r2SCAN run on ordered BaHf₀.₅Zr₀.₅O₃ in Fm-3m, -2% isotropic strain within the (001) plane finished: lowest q = 0 optical phonon frequency ν_opt (minus sign if imaginary) = -78.81 cm^-1
HISS run on Mg2GeO4 in Imma, +2% uniaxial strain along [001] finished: lowest q = 0 optical phonon frequency ν_opt (minus sign if imaginary) = 163.7 cm^-1
PBEsol run on YSF in P6₃mc finished: lowest q = 0 optical phonon frequency ν_opt (minus sign if imaginary) = 60.56 cm^-1, average high-frequency dielectric constant = 4.662, directionally averaged long-wavelength refractive index = 2.159, birefringence Δn (n_e − n_o) = 0.072
r2SCAN run on BaWAs₃ in C2/m, external pressure of 4.5 GPa finished: lowest q = 0 optical phonon frequency ν_opt (minus sign if imaginary) = 53.04 cm^-1
PBEsol run on rhombohedral BaTiO₃, +1% uniaxial deformation along [11-20] finished: lowest q = 0 optical phonon frequency ν_opt (minus sign if imaginary) = 81.47 cm^-1, κ_ph(300 K) perpendicular to the c axis = 5.367 W m-1 K-1; vs experiment: unstrained BaTiO3 (P4mm): thermal conductivity 5 W/(m K) (single crystal, in the basal plane, 300 K, steady state)
MACE-MPA-0 (machine-learned potential) run on Sb₂Se₅ in C2/c finished: lowest q = 0 optical phonon frequency ν_opt (minus sign if imaginary) = 23.53 cm^-1
PBEsol run on ordered AuSeI₀.₂₅Br₀.₇₅ in P1 finished: lowest q = 0 optical phonon frequency ν_opt (minus sign if imaginary) = 20.74 cm^-1
PBEsol run on Mo2RuNi in P4/mmm finished: lowest q = 0 optical phonon frequency ν_opt (minus sign if imaginary) = 144.2 cm^-1, phonon-limited in-plane resistivity ρ_ab at room temperature = 13.29 uOhm cm, phonon-limited electrical resistivity ρ_c at room temperature = 12.08 uOhm cm, λ_e-ph = 0.556, electron mean free path (EMFP) at room temperature = 7.013 nm
r2SCAN run on GaAl3P2As2 in Pmm2 finished: lowest q = 0 optical phonon frequency ν_opt (minus sign if imaginary) = 84.23 cm^-1, average lattice thermal conductivity at room temperature = 41.09 W m-1 K-1, orientation-averaged phonon thermal conductivity at room temperature for isotopically pure material = 41.55 W m-1 K-1
PBEsol run on InCu in P6₃/mmc finished: lowest q = 0 optical phonon frequency ν_opt (minus sign if imaginary) = 105.1 cm^-1
r2SCAN run on Ca₂CdSeO₆ in R-3 finished: lowest q = 0 optical phonon frequency ν_opt (minus sign if imaginary) = 127.4 cm^-1, average high-frequency dielectric constant = 4.092, directionally averaged long-wavelength refractive index = 2.023, birefringence Δn (n_e − n_o) = -0.026
HSE06 run on CuSn₂ in I4/mcm, in the unit cell of AgSn₂ finished: lowest q = 0 optical phonon frequency ν_opt (minus sign if imaginary) = 32.15 cm^-1
PBEsol run on CsRbMg3SiAs4 in P2, +4.5% shear strain between [010] and [100] finished: lowest q = 0 optical phonon frequency ν_opt (minus sign if imaginary) = 41.23 cm^-1
r2SCAN+D3(BJ) run on In₃Te₄ in R-3m, -0.5% isotropic strain within the (0001) plane finished: lowest q = 0 optical phonon frequency ν_opt (minus sign if imaginary) = 20.20 cm^-1
HSEsol run on Zr₂N in I4₁/amd, ε_biax = +4.5% in the (001) plane, all other strains zero finished: lowest q = 0 optical phonon frequency ν_opt (minus sign if imaginary) = 158.0 cm^-1
HSE06 run on ScZr₄In in Cmmm finished: lowest q = 0 optical phonon frequency ν_opt (minus sign if imaginary) = 95.23 cm^-1